Calculated properties

Crystal	Symmetry	Case	Theory	Remark	Result	expt.
Na3LiV2O7	No. 20	-	PBE+U	-	largest local magnetic moment (spin contribution) 0.000 Bohr magnetons	-
selenium	No. 152	-2.25% (0001) biaxial strain	PBE+D3(BJ)	-	computed E_g^dir 0.282 eV	unstrained Se (P3221): smallest direct gap 1.95 eV (at an unstated temperature)
ordered Ca0.5Sr0.5HfO3	No. 123	-	MACE-MPA-0 (machine-learned potential)	without LO-TO splitting	highest-frequency Γ mode without LO–TO splitting 825 cm-1	-
VTiCN	No. 160	-1.2% strain applied along the [0001] axis	r2SCAN meta-GGA	-	lattice constant a 2.975 angstrom; c-axis lattice parameter 14.44 angstrom; density 5.617 g/cm³; mean nearest-neighbour (NN) spacing 2.082 angstrom; shortest V–neighbor distance in the first coordination shell 2.057 angstrom; longest V bond length in the first coordination shell 2.107 angstrom	-
carbon dioxide	No. 96	-	r2SCAN meta-GGA	-	volume per atom 8 Å^3/atom	CO2 (Pa-3): volume 14.82 Å³/atom (150 K, diffraction)
Zn8S5Se3	P3m1	+2% biaxial strain in the (0001) plane	DFT (PBEsol)	-	lattice constant a 3.938 angstrom; c-axis lattice parameter 24.96 angstrom; density 4.558 g/cm³; mean nearest-neighbour (NN) spacing 2.358 angstrom; shortest S–neighbor distance in the first coordination shell 2.321 angstrom; longest S bond length in the first coordination shell 2.377 angstrom	-
ordered Sn0.1Ge0.6Si0.3	No. 8	+1.2% strain applied along the [100] axis	HSE06@PBE	doubtful: the step to a band edge, which was taken from another method's bands, may not hold here	computed electronic band gap 0.6 eV	-
magnesium oxide	No. 225	+1.5% (111) biaxial strain	DFT (PBE)	-	static dielectric constant 12	unstrained MgO (Fm-3m): static permittivity 9.8 (bulk)
CsSrFe4As4	No. 12	-	DFT (PBEsol)	doubtful	lattice constant a 13.99 angstrom	-
Cu2ZnSnO4	P-3m1	+0.75% biaxial strain in the (0001) plane	DFT (PBEsol)	doubtful	electronic DOS in a window of about ±0.2 eV centered on the Fermi energy 0.454 states/eV per atom	-
ordered In0.5Ga0.5Se	No. 123	-	DFT (PBEsol)	-	formation energy from the elements -0.4 eV per atom	-
platinum silicide	No. 221	-	revPBE	-	electronic DOS in a window of about ±0.2 eV centered on the Fermi energy 0.329 states/eV per atom; average Fermi velocity 9.850 10⁵ m/s	-
DyY	P-6m2	-	MACE-MPA-0 (machine-learned potential)	-	volume per atom 32 Å^3/atom	-
ordered W0.5Mo0.5N	No. 164	-0.5% (0001) biaxial strain	MACE-MPA-0 (machine-learned potential)	-	volume per atom 10 Å^3/atom	-
hexagonal BTO	-	applied [0001]–[1-100] shear of +2.25%	PET-OMAD-S (machine-learned potential)	-	total energy per atom referenced to zero strain 1.355 meV/atom; shear stress τ 1.483 GPa	-
Ta2NbP3	No. 174	-	r2SCAN meta-GGA	-	electronic DOS in a window of about ±0.2 eV centered on the Fermi energy 0.379 states/eV per atom	-
Ba2BiTaO6	No. 148	+1.6% (0001) biaxial strain	DFT (PBE)	-	electron band mass 0.51 m_e	-
ordered Hf0.5Zr0.5TaSi2	No. 25	-	revTPSS	-	electronic DOS in a window of about ±0.2 eV centered on the Fermi energy 0.399 states/eV per atom	-
In3GaSe4	Cmmm	-	DFT (PBEsol)	-	density 6.430 g/cm³; mean nearest-neighbour (NN) spacing 2.860 angstrom; lattice constant a 8.137 angstrom; lattice constant b 11.51 angstrom; c-axis lattice parameter 4.027 angstrom; average nearest-neighbor distance at the 6-coordinate Se site 2.867 angstrom	-
B2AsSb	P-4m2	+2% biaxial strain in the (001) plane, other dimensions held	WC	-	wavenumber of the lowest-lying optical phonon at the Brillouin zone centre (negative if imaginary) 149.2 cm-1	-
SrV2P2O10	No. 43	-	PBE+U	-	net magnetic moment μ 0.1 μB/atom	-
WTiS3Te	No. 156	-	r2SCAN+rVV10	-	electronic DOS in a window of about ±0.2 eV centered on the Fermi energy 0.294 states/eV per atom; spin polarization P close to the Fermi level 50.58 %; largest local magnetic moment (spin contribution) 0.136 Bohr magnetons	-
La2LuFeO6	No. 123	pressurized to 5 GPa	HSE06 hybrid DFT	-	net magnetic moment μ 0.3 μB/atom	-
InAl5P6	No. 156	-	PET-OMAD-S+D3(BJ) (machine-learned potential)	-	Voigt–Reuss–Hill shear modulus 39.58 GPa; aggregate Young's modulus Y (VRH) 102.7 GPa; elastic stiffness constant C11 145.0 GPa; elastic stiffness constant C12 58.05 GPa; elastic stiffness constant C13 48.68 GPa; elastic stiffness constant C33 157.5 GPa	-
sphalerite zinc selenide	-	+1.5% (001) biaxial strain	MACE-MPA-0 (machine-learned potential)	-	volume per atom 24 Å^3/atom	unstrained ZnSe (F-43m): volume 22.55 Å³/atom (diffraction)
hcp copper	-	+1.2% (11-20) biaxial strain	ADP (force field)	without LO-TO splitting	highest-frequency Γ mode without LO–TO splitting 249 cm-1	-
half-Heusler ScPtSb	-	-	DFT (PBEsol)	-	wavenumber of the lowest-lying optical phonon at the Brillouin zone centre (negative if imaginary) 157.9 cm-1	-
Zr2InC MAX phase	P63/mmc	-	DFT (PBEsol)	-	volume per atom 18 Å^3/atom	-
BaCr2Nb2O9	No. 36	-	r2SCAN meta-GGA	-	largest local magnetic moment (spin contribution) 2.920 Bohr magnetons	-
In2AlSb2As	No. 156	-1.2% (0001) biaxial strain	DFT (PBEsol)	-	out-of-plane strain ε_⊥ for the (0001) orientation 0.737 %	-
TaW2	No. 164	-	DFT (PBEsol)	-	(ρλ)_ab 8.633 10⁻¹⁶ Ω m²; out-of-plane (c-axis) ρλ product 8.446 10⁻¹⁶ Ω m²	-
NbWS4	No. 187	-	GFN1-xTB (tight binding)	-	volume per atom 17 Å^3/atom	-